Y<sub>3</sub>AlTe<sub>6</sub> [R-3], pressurized to 2 GPa; HSE; cell volume per atom 30.8 Å³/atom
IrGe [Pnma], pressurized to 12 GPa; WC; cell volume per atom 14.7 Å³/atom [experiment: IrGe (Pnma) at ambient pressure: volume 15.37 Å³/atom (diffraction)]
SnClI [Pnma]; r2SCAN+rVV10; cell volume per atom 31.6 Å³/atom
AuSbAs [P2<sub>1</sub>3]; r2SCAN+SOC; cell volume per atom 22.7 Å³/atom
Cu<sub>3</sub>AsS<sub>4</sub> [Pm]; PET-OMat-S (machine-learned potential); cell volume per atom 18.9 Å³/atom [experiment: Cu3AsS4 (Pmn21): volume 18.37 Å³/atom (diffraction)]
Mn<sub>4</sub>CuTe<sub>8</sub> [F-43m]; GGA-PBEsol; cell volume per atom 24.0 Å³/atom
C<sub>14</sub>H<sub>4</sub>F<sub>6</sub>N<sub>4</sub> [P-1]; optPBE-vdW; cell volume per atom 10.9 Å³/atom [experiment: volume 11.05 Å³/atom (100 K, diffraction)]
MgZnSn<sub>2</sub>O<sub>6</sub> [R3]; r²SCAN; cell volume per atom 11.2 Å³/atom
ZrRuFeSn [F-43m]; GGA-PBEsol; cell volume per atom 15.6 Å³/atom
Ca<sub>4</sub>PSe<sub>2</sub>Cl [I4/mmm]; BLYP; cell volume per atom 27.0 Å³/atom
C<sub>5</sub>RuSe<sub>5</sub> [C2/c], pressurized to 4 GPa; r2SCAN+rVV10; cell volume per atom 20.2 Å³/atom
In2GaN3 [P-4m2]; PET-OMAD-S+D3(BJ) (machine-learned potential); cell volume per atom 13.8 Å³/atom
Y<sub>2</sub>Ni<sub>4</sub>In<sub>3</sub> [P-3m1]; r²SCAN; cell volume per atom 17.8 Å³/atom
Sr<sub>4</sub>ZnCdO<sub>6</sub> [C2/m], pressurized to 6 GPa; HSE; cell volume per atom 14.8 Å³/atom
CrMoO<sub>6</sub> [P4/mmm], pressurized to 7.5 GPa; LDA; cell volume per atom 12.1 Å³/atom
SrSnO<sub>3</sub> [Imma], +2.4% [010] uniaxial strain; r²SCAN; cell volume per atom 13.5 Å³/atom [experiment: unstrained SrSnO3 (Pnma): volume 13.07 Å³/atom (diffraction)]
CsK<sub>2</sub>Ag<sub>3</sub>C<sub>6</sub> [C2/m]; r²SCAN; cell volume per atom 26.4 Å³/atom
CoPSe [P2<sub>1</sub>/c], pressurized to 3 GPa; PET-OMAD-S (machine-learned potential); cell volume per atom 14.2 Å³/atom
B-Ta2O5 [C2/c]; WC; cell volume per atom 11.9 Å³/atom [experiment: Ta2O5 (Pmmm): volume 12.73 Å³/atom (diffraction)]
TiVGe2 [Pmm2], -3% biaxial strain in the (100) plane; GGA-PBEsol; cell volume per atom 14.7 Å³/atom
LaWO4 [Cmmm]; GGA-PBEsol; cell volume per atom 14.2 Å³/atom
LiNbRhTl [F-43m]; sX-LDA; cell volume per atom 15.5 Å³/atom
InSnTe [R-3m]; optB88-vdW; cell volume per atom 37.1 Å³/atom
Au<sub>6</sub>In<sub>5</sub> [C2/m]; HSE; cell volume per atom 21.1 Å³/atom